According to DFT (r2SCAN), MoNi6In (P4/mmm) has a mean atomic volume of 12 A^3/atom.
In experiments on unstrained TaV2 (Fd-3m), the volume is 15.29 Å³/atom (diffraction). According to PET-MAD-S 1.6 (machine-learned potential), C15 TaV2 (Fd-3m) (-0.8% biaxial strain in the (111) plane) has a mean atomic volume of 15 A^3/atom.
At the DFT-PBEsol level, rhombohedral YSc₃O₆ (R-3, No. 148) shows a mean atomic volume of 13 A^3/atom.
At the PET-MAD-S 1.6 (machine-learned potential) level, tetragonal Ga₄PAsSb₂ (I-4, No. 82) shows a mean atomic volume of 25 A^3/atom.
At the DFT (r2SCAN) level, ZrNb4 (C2/m) shows a mean atomic volume of 19 A^3/atom.
As measured, unstrained CdGeP2 (I-42d) has a volume of 22.15 Å³/atom (diffraction). At the DFT (LDA) level, cadmium germanium phosphide chalcopyrite (-0.5% biaxial strain in the (001) plane) shows a mean atomic volume of 22 A^3/atom.
According to DFT (r2SCAN), L13 Pt₃Cu has a mean atomic volume of 14 A^3/atom.
According to DFT (r2SCAN), orthorhombic InScAl₃Sb₅ (Imm2, No. 44) has a mean atomic volume of 32 A^3/atom.
At the vdW-DF-C09 level, trigonal RbKPdC₂ (P3m1, No. 156) shows a mean atomic volume of 24 A^3/atom.
At the r2SCAN+SOC level, orthorhombic Au₂GeSe₃ (Imm2, No. 44) shows a mean atomic volume of 25 A^3/atom.
According to DFT (r2SCAN), triclinic ZnCd₅S₄Te₂ (P1, No. 1) has a mean atomic volume of 27 A^3/atom.
According to SevenNet-l3i5 (machine-learned potential), rhombohedral MgZn₂Sc₂O₆ (R3m, No. 160) has a mean atomic volume of 13 A^3/atom.